Computed values

Calculations on the (010) surface of La2AgSi2 (C2/m) (8.9 Å film) with MS-PBEl yield a WF of 3.0 eV.
With DFT-HSE06, we obtain for In-site Mn (Mn_In) in WZ indium phosphide (sublattice concentration 1/18) a calculated largest energy gap near the Fermi level of 1.232 eV, a calculated ε(lowest unoccupied) − ε(highest occupied) of 0.000 eV, a net spin magnetization integrated over the cell of 4 Bohr magnetons and a maximum site-projected spin moment of 4.307 Bohr magnetons. In the lab, InP (P63mc) shows a band gap of 1.42 eV (nanostructure, 300 K, photoluminescence).
Calculations on a neutral O vacancy (V_O) (site 5 of 5) in tetragonal Cu8 O7 (#119) (in the copper-rich limit, using a cell of 30 atoms) with DFT-r2SCAN yield a defect formation enthalpy ΔH_f of 0.5 eV.
With DFT (LDA), we obtain for tetragonal Cd4 Fe1 O1 Se4 (#82) a calculated bandgap energy of 0.0 eV.
With DFT-r2SCAN, we obtain for monoclinic As3 Mo1 Nb1 (#12) a near-Fermi-level density of states (DOS, window half-width ≈ 0.4 eV) of 0.448 states/eV per atom.
With DFT-r2SCAN, we obtain for a (110)-oriented orthorhombic Co7 Rh3 surface (#38) (5.8 Å thin film) a near-Fermi-level density of states (DOS, window half-width ≈ 0.2 eV) of 0.650 states/eV per atom, a spin polarization near E_F of -54.78 % and a maximum site-projected spin moment of 2.195 Bohr magnetons.
With AM05, we obtain for Zr-site Sn (Sn_Zr) (3-fold site) in trigonal C1 Mo1 N1 Zr1 (#143) (sublattice concentration 1/9) a near-Fermi-level density of states (DOS, window half-width ≈ 0.4 eV) of 0.411 states/eV per atom.
Calculations on Co-site Cd (Cd_Co) in L12 VCo3 (sublattice concentration 1/24) with DFT (LDA) yield a near-Fermi-level density of states (DOS, window half-width ≈ 0.4 eV) of 1.018 states/eV per atom.
With r2SCAN+SOC, we obtain for Hf2VN3 (P-3m1) (remark: doubtful: it includes the strain energy of another functional's geometry) an E_form of -1.6 eV atom⁻¹.
Calculations on neutral antisite In on the Ta sublattice (In_Ta) in cubic In1 Ta3 (#223) (in the tantalum-rich limit, using a cell of 32 atoms) with rev-vdW-DF2 (remark: doubtful: it includes the strain energy of another functional's geometry) yield a defect formation enthalpy ΔH_f of -0.4 eV.
Calculations on the (100) surface of CeIr2Ge2 (P4/nmm) (6.3 Å film) with DFT-PBEsol yield an average nearest-neighbor distance of 2.553 Å, a distance between the top and bottom atomic planes of the slab of 4.652 Å and a min. internuclear distance of 2.380 Å.
Calculations on trigonal Ge1 Ta1 Ti1 (#157) with DFT-PBEsol yield a near-Fermi-level density of states (DOS, window half-width ≈ 0.4 eV) of 0.785 states/eV per atom.
With DFT-HSE06, we obtain for a (110)-oriented tetragonal Al4 Mg1 Pd5 surface (#123) (6.4 Å thin film) a calculated bandgap energy of 0.0 eV.
Calculations on rhombohedral In1 O14 Sc3 Si4 (#166) with DFT-PBEsol yield a hole effective mass (harmonic mean over directions) of 1.254 m0, a polycrystalline shear modulus in the Voigt-Reuss-Hill approximation of 142.5 GPa, a Young's modulus E in the Hill approximation of 360.2 GPa, a highest Gamma-point phonon wavenumber of the calculated cell of 852.8 cm^-1, a Hill-averaged Poisson ratio of 0.264 and a speed of sound (longitudinal, polycrystalline) of 9.638 km/s.
With DFT-PBEsol, we obtain for neutral antisite P on the Rh sublattice (P_Rh) in skutterudite rhodium triphosphide (in the rhodium-rich limit, using a cell of 32 atoms) a defect formation enthalpy ΔH_f of 4.6 eV.
Calculations on rhombohedral tungsten diboride (#166) with DFT-r2SCAN yield a near-Fermi-level density of states (DOS, window half-width ≈ 0.2 eV) of 0.287 states/eV per atom.
Calculations on triclinic O6 Os1 Sr3 (#2) with DFT-r2SCAN yield a near-Fermi-level density of states (DOS, window half-width ≈ 0.4 eV) of 0.286 states/eV per atom, a spin polarization near E_F of 98.42 % and a maximum site-projected spin moment of 1.061 Bohr magnetons.
Calculations on rhombohedral Mg1 N1 Zr2 (#160) with r2SCAN+rVV10 yield a near-Fermi-level density of states (DOS, window half-width ≈ 0.2 eV) of 0.575 states/eV per atom and an average v_F of 3.603 10⁵ m/s.
Calculations on a thin (10-10)-oriented layer of Ca2 Mg1 Rh3 (approximately 10 Å thick, indexed in the unit cell of the ordered structure) with HISS yield a near-Fermi-level density of states (DOS, window half-width ≈ 0.2 eV) of 0.408 states/eV per atom.
With rev-vdW-DF2, we obtain for monoclinic Al2 Ga1 In1 Se3 Te1 (#6) a calculated density of 4.550 g cm⁻³, an average nearest-neighbor distance of 2.531 Å, a cell parameter a of 6.773 Å, a cell parameter along the b axis of 3.909 Å, a c-axis lattice parameter of 16.78 Å and a conventional unit-cell parameter β of 97.69 degrees.
Calculations on Ti substituting for Sc in ScHf4Zn5 (P4/mmm) (1 in 4) with DFT-PBEsol yield a near-Fermi-level density of states (DOS, window half-width ≈ 0.4 eV) of 0.585 states/eV per atom, a spin polarization near E_F of -0.13 %, a net spin magnetization integrated over the cell of 0.125 Bohr magnetons and a maximum site-projected spin moment of 0.085 Bohr magnetons.
Calculations on a (100)-oriented monoclinic Au2 Ba8 P1 surface (#12) (6.6 Å thin film) with DFT-PBEsol yield a surface energy σ of 0.4 J/m^2.
With r2SCAN+rVV10, we obtain for orthorhombic Al1 Ge4 Mo4 Si3 (#44) an E_form of -0.3 eV atom⁻¹.
Calculations on an atomically thin sheet of S4 Sn1 Zr1 with DFT-HSE06 yield an electron affinity (EA) of 6.1 eV.